Simulation summary

| Crystal | Space group | Theory | Remark | Result | experimental value |
|---|---|---|---|---|---|
| orthorhombic Ba2GdCu3O7 | Pmmm | DFT (r2SCAN) | - | maximum on-site magnetic moment 6.88 μB; magnetic polarization J 0.00 T; unsigned degree of spin polarisation at E_F 0.00 %; energy change from FM to the most stable non-FM ordering -54 meV per magnetic atom | ordered moment = 7.4 μB (for Gd, neutron diffraction) |
| cubic AcMnO3 | Pm-3m | r2SCAN+rVV10 | - | maximum on-site magnetic moment 3.37 μB; magnetic polarization J 0.76 T; unsigned degree of spin polarisation at E_F 100 %; energy change from FM to the most stable non-FM ordering 31 meV per magnetic atom | - |
| Fe4CoSi | P3m1 | DFT (r2SCAN) | - | maximum on-site magnetic moment 2.82 μB; magnetic polarization J 1.96 T; unsigned degree of spin polarisation at E_F 48 %; energy change from FM to the most stable non-FM ordering 71 meV per magnetic atom | - |
| orthorhombic Dy2Co2Ga | Immm | DFT (r2SCAN) | 4f moments left out | maximum on-site magnetic moment 1.48 μB; magnetic polarization J 0.30 T; unsigned degree of spin polarisation at E_F 7 %; energy change from FM to the most stable non-FM ordering 14 meV per magnetic atom | - |
| hexagonal Fe3Rh | P63/mmc | DFT (r2SCAN) | - | maximum on-site magnetic moment 3.08 μB; magnetic polarization J 2.18 T; unsigned degree of spin polarisation at E_F 57 %; energy change from FM to the most stable non-FM ordering 81 meV per magnetic atom | Fe0.75Rh0.25 (alloy): saturation moment per atom = 2.39 μB (0 K) |
| tetragonal Fe5Al4 | I4/mmm | DFT (r2SCAN) | - | maximum on-site magnetic moment 2.82 μB; magnetic polarization J 1.25 T; unsigned degree of spin polarisation at E_F 40 %; energy change from FM to the most stable non-FM ordering 119 meV per magnetic atom | - |
| hexagonal Nb2Fe3Co | P63/mmc | DFT (r2SCAN) | the magnetic order is undecided | maximum on-site magnetic moment 2.62 μB; magnetic polarization J 1.27 T; unsigned degree of spin polarisation at E_F 17 %; energy change from FM to the most stable non-FM ordering 4 meV per magnetic atom | - |
| Fe3NiSi | P213 | DFT (r2SCAN) | - | maximum on-site magnetic moment 2.88 μB; magnetic polarization J 1.75 T; unsigned degree of spin polarisation at E_F 63 %; energy change from FM to the most stable non-FM ordering 147 meV per magnetic atom | - |
| orthorhombic Y2Cu2Zn | Immm | r2SCAN+rVV10 | the magnetic order is undecided | maximum on-site magnetic moment 0.07 μB; magnetic polarization J 0.05 T; unsigned degree of spin polarisation at E_F 28 %; energy change from FM to the most stable non-FM ordering 2 meV per magnetic atom | - |
| hexagonal Hf2TaMn3 | P63/mmc | r2SCAN+rVV10 | - | maximum on-site magnetic moment 2.77 μB; magnetic polarization J 0.00 T; unsigned degree of spin polarisation at E_F 0.00 %; energy change from FM to the most stable non-FM ordering -32 meV per magnetic atom | - |
| orthorhombic Ba2HoCu2CoO7 | Pmc21 | r2SCAN+U | 4f moments left out | maximum on-site magnetic moment 2.74 μB; magnetic polarization J 0.00 T; energy change from FM to the most stable non-FM ordering -36.7 meV per magnetic atom | - |
| tetragonal Ca2LaN | P4/nmm | r2SCAN+rVV10 | the magnetic order is undecided | maximum on-site magnetic moment 0.08 μB; magnetic polarization J 0.05 T; unsigned degree of spin polarisation at E_F 11 % | - |
| tetragonal Ba15CuHf16O48 | I4mm | r2SCAN0 | the magnetic order is undecided | maximum on-site magnetic moment 0.73 μB; magnetic polarization J 0.01 T | - |
| UPdSb2 | P4/nmm | r2SCAN+rVV10 | - | maximum on-site magnetic moment 2.39 μB; magnetic polarization J 0.00 T; unsigned degree of spin polarisation at E_F 0.00 %; energy change from FM to the most stable non-FM ordering -155 meV per magnetic atom | - |
| orthorhombic Hf2CoCuGe2 | Pmc21 | DFT (r2SCAN) | - | maximum on-site magnetic moment 1.07 μB; magnetic polarization J 0.00 T; unsigned degree of spin polarisation at E_F 0.00 %; energy change from FM to the most stable non-FM ordering -33 meV per magnetic atom | - |
| Zr35Ti36MnAl36 | R-3m | DFT-PBEsol | the magnetic order is undecided | maximum on-site magnetic moment 2.94 μB; magnetic polarization J 0.01 T; unsigned degree of spin polarisation at E_F 1 % | - |
| C14 Laves phase TiFe2 | P63/mmc | DFT (r2SCAN) | - | maximum on-site magnetic moment 2.56 μB; magnetic polarization J 1.00 T; unsigned degree of spin polarisation at E_F 11 % | ordered moment = 1.4 μB (for Fe, the largest, on the 6h site, at 4 K) |
| monoclinic Lu7Y8VO16(O2)8 | Cm | DFT (r2SCAN) | the magnetic order is undecided | maximum on-site magnetic moment 1.60 μB; magnetic polarization J 0.04 T; energy change from FM to the most stable non-FM ordering 0.0 meV per magnetic atom | - |
| orthorhombic RuB31N32 | Imm2 | r2SCAN+rVV10 | the magnetic order is undecided | maximum on-site magnetic moment 0.46 μB; magnetic polarization J 0.02 T; energy change from FM to the most stable non-FM ordering 0.0 meV per magnetic atom | - |
| rhombohedral MgNi7C32O32 | R3 | r2SCAN+rVV10 | the magnetic order is undecided | maximum on-site magnetic moment 0.06 μB; magnetic polarization J 0.02 T; unsigned degree of spin polarisation at E_F 100 % | - |
| Sr3LaMg4 | P4/mmm | DFT (r2SCAN) | the magnetic order is undecided | maximum on-site magnetic moment 0.17 μB; magnetic polarization J 0.02 T; unsigned degree of spin polarisation at E_F 2 %; energy change from FM to the most stable non-FM ordering 0.0 meV per magnetic atom | - |
| CaMgFe2Ti2(PO4)6 | R3 | r2SCAN+U | - | maximum on-site magnetic moment 4.03 μB; magnetic polarization J 0.00 T; energy change from FM to the most stable non-FM ordering -17 meV per magnetic atom | - |
| SrCaYRuO6 | P21 | DFT (r2SCAN) | - | maximum on-site magnetic moment 1.60 μB; magnetic polarization J 0.00 T; energy change from FM to the most stable non-FM ordering -29 meV per magnetic atom | - |
| rhombohedral Sr3NiRhO6 | R-3c | DFT (r2SCAN) | the magnetic order is undecided | maximum on-site magnetic moment 1.52 μB; magnetic polarization J 0.08 T; unsigned degree of spin polarisation at E_F 100 %; energy change from FM to the most stable non-FM ordering -11 meV per magnetic atom | - |
| cubic Fe9Co7 | Pm-3m | DFT (r2SCAN) | - | maximum on-site magnetic moment 3.04 μB; magnetic polarization J 2.45 T; unsigned degree of spin polarisation at E_F 27 %; energy change from FM to the most stable non-FM ordering 115 meV per magnetic atom | - |
| orthorhombic Np2IrZnGe2 | Pmc21 | DFT (r2SCAN) | the magnetic order is undecided | maximum on-site magnetic moment 3.61 μB; magnetic polarization J 0.70 T; unsigned degree of spin polarisation at E_F 49 % | - |
| tetragonal Ti4VN4 | I4/m | DFT (r2SCAN) | - | maximum on-site magnetic moment 1.22 μB; magnetic polarization J 0.17 T; unsigned degree of spin polarisation at E_F 36 %; energy change from FM to the most stable non-FM ordering 31 meV per magnetic atom | - |
| tetragonal Ca12Fe8Zr8GeSi3O48 | I-4 | r2SCAN+U | - | maximum on-site magnetic moment 3.78 μB; magnetic polarization J 0.00 T; energy change from FM to the most stable non-FM ordering -14 meV per magnetic atom | - |
| monoclinic Mg18Zn8FeO27 | C2/m | DFT (r2SCAN) | the magnetic order is undecided | maximum on-site magnetic moment 3.39 μB; magnetic polarization J 0.09 T; energy change from FM to the most stable non-FM ordering 0.0 meV per magnetic atom | - |
| tetragonal HfV2Al4 | I4/mmm | DFT (r2SCAN) | - | maximum on-site magnetic moment 1.42 μB; magnetic polarization J 0.00 T; unsigned degree of spin polarisation at E_F 0.00 %; energy change from FM to the most stable non-FM ordering -117 meV per magnetic atom | - |
| orthorhombic Sr8Y3Cu8GaNb4O32 | Imm2 | DFT (r2SCAN) | - | maximum on-site magnetic moment 0.53 μB; magnetic polarization J 0.00 T | - |
| monoclinic Gd2CoSi2 | C2/m | DFT (r2SCAN) | - | maximum on-site magnetic moment 7.26 μB; magnetic polarization J 1.68 T; unsigned degree of spin polarisation at E_F 22 %; energy change from FM to the most stable non-FM ordering -15 meV per magnetic atom | - |